Computed values

Task: estimate the r2SCAN result for NbGe3 (F222).
Answer: net magnetization 0.00 Bohr magnetons per atom

Task: estimate the r2SCAN result for TcTe2O6 (I4cm).
Answer: max. atomic moment 1.35 μ_B, μ_0M_s 0.00 T and energy of the lowest non-ferromagnetic order relative to the ferromagnetic state -384.4 meV per magnetic atom

Task: estimate the r2SCAN+U result for BiV2O6 (P-1).
Answer: mass density 6.02 g cm⁻³

Task: estimate the HSE06 result for Hf4Zr3GeO16 (P-4m2).
Answer: net magnetization 0.00 Bohr magnetons per atom

Q: What does r2SCAN give for Co2PdZn2 (P4/mmm)?
A: The ΔEf is -0.22 eV/atom.

Q: What does r2SCAN+rVV10 give for In2Sn2O5 (P21/c)?
A: The average volume per atom is 15.1 A^3/atom.

Q: What does r2SCAN+rVV10 give for Ag2ScSbO5 (C2/c)?
A: The theoretical bandgap is 1.62 eV.

Q: What does r2SCAN give for Ni2NbSi (R-3m)?
A: The max. atomic moment is 0.45 μ_B, the μ_0M_s is 0.30 T, the absolute value of the spin polarization at EF is 26 % and the energy of the lowest non-ferromagnetic order relative to the ferromagnetic state is 7 meV per magnetic atom.

Q: What does AMSET (on r2SCAN's bands) give for AgBe2InTe4 (I-4) (light: sun, lifetime: 1, gap: HSE06, bands: semilocal)?
A: The electron drift mobility in the PV cell is 229.1 cm²/(V s) and the μh in the photovoltaic cell is 97.6 cm²/(V s).

Task: estimate the PBEsol+DMFT at 600 K with a fixed double counting result for Nb3Fe3C (Fd-3m) (double counting: fixed, bands: pbesol, kelvin: 600).
Answer: share of the density of states projected onto magnetic ions at the poorer gap edge in dynamical mean-field theory (0 if there is no gap or a wide band sets it) 0.00 %

Q: What does HSE06 give for GdS2 (P21/c)?
A: The theoretical bandgap is 1.13 eV.

Task: estimate the r2SCAN result for YAu2O4 (C2/c) (remark: not an altermagnet).
Answer: current spin polarization P (maximized over direction) 0.00 %, maximum altermagnetic splitting ΔE_max 0.00 eV and mean altermagnetic band splitting 0.000 eV

Task: estimate the r2SCAN+U result for ZnV4O9 (P4/n).
Answer: shear modulus 42 GPa and Young's modulus of elasticity 113 GPa

Task: estimate the r2SCAN+rVV10 result for TiTa2O7 (P21/c).
Answer: net magnetization 0.00 Bohr magnetons per atom

Task: estimate the r2SCAN result for CrGe3 (Cmmm).
Answer: mass density 5.47 g cm⁻³, E_hull (compound itself excluded from the hull) 46 meV/atom, energy of cohesion 3.74 eV/atom and density of states at the Fermi level 0.13 per eV per atom

Task: estimate the r2SCAN result for Gd3O4 (I4/mmm).
Answer: mass density 8.15 g cm⁻³, E_hull (compound itself excluded from the hull) 277 meV/atom, energy of cohesion 6.61 eV/atom and density of states at the Fermi level 0.19 per eV per atom

Task: estimate the LDA result for VPt3 (Pm-3m).
Answer: average volume per atom 14.2 A^3/atom
Measurements on it find a volume of 14.49 Å³/atom (diffraction).

Task: estimate the r2SCAN+DMFT at 600 K with a fixed double counting result for TaNb7Mn16Sn8 (Fm-3m) (double counting: fixed, bands: r2scan, kelvin: 600).
Answer: share of the density of states projected onto magnetic ions at the poorer gap edge in dynamical mean-field theory (0 if there is no gap or a wide band sets it) 0.00 %

Task: estimate the r2SCAN+rVV10 result for a (10-11) slab of AsF5 (P63/mmc).
Answer: specific surface energy 0.11 J m-2

Q: What does r2SCAN give for a (100) slab of LuCo (I41/amd)?
A: The specific surface energy is 1.52 J m-2.

Task: estimate the r2SCAN result for PtAlNbO6 (P21212).
Answer: average volume per atom 10.3 A^3/atom

Task: estimate the r2SCAN result for K5In7 (P4/mmm).
Answer: average volume per atom 43.6 A^3/atom

Task: estimate the r2SCAN+U+rVV10 result for CrSi2O5 (C2/m).
Answer: mass density 2.69 g cm⁻³ and E_hull (compound itself excluded from the hull) 85 meV/atom

Q: What does r2SCAN give for a (221) slab of Fe5Si3 (Cmmm)?
A: The specific surface energy is 1.97 J m-2.

Q: What does r2SCAN+U give for NiFe2O4 (C2/m)?
A: The shear modulus is 74 GPa and the Young's modulus of elasticity is 196 GPa.
As measured, NiFe2O4 (Fd-3m) has a shear modulus of 73.4 GPa (polycrystal, 298 K) and a Young's modulus of 180 GPa.

Q: What does r2SCAN+rVV10 give for BiVSiO6 (P21/c)?
A: The average volume per atom is 14.1 A^3/atom.

Q: What does r2SCAN give for Ga2RuO6 (Pnnm)?
A: The net magnetization is 0.00 Bohr magnetons per atom.

Q: What does r2SCAN+rVV10 give for NiTiTe4 (P3m1)?
A: The mass density is 6.66 g cm⁻³, the E_hull (compound itself excluded from the hull) is 17 meV/atom, the energy of cohesion is 3.83 eV/atom and the density of states at the Fermi level is 0.51 per eV per atom.

Q: What does r2SCAN+DMFT at 600 K with a fixed double counting give for Y3VAl12C12 (P-3m1) (double counting: fixed, bands: r2scan, kelvin: 600)?
A: The share of the density of states projected onto magnetic ions at the poorer gap edge in dynamical mean-field theory (0 if there is no gap or a wide band sets it) is 0.00 %.

Q: What does r2SCAN give for GdBiO3 (P31m)?
A: The ΔEf is -2.43 eV/atom.

Task: estimate the r2SCAN+U result for Bi2Mo2O7 (Cc).
Answer: incompressibility 114 GPa

Q: What does r2SCAN give for KNaMo2O6 (P4/mmm)?
A: The mass density is 4.93 g cm⁻³, the E_hull (compound itself excluded from the hull) is 6 meV/atom, the energy of cohesion is 5.23 eV/atom and the density of states at the Fermi level is 0.22 per eV per atom.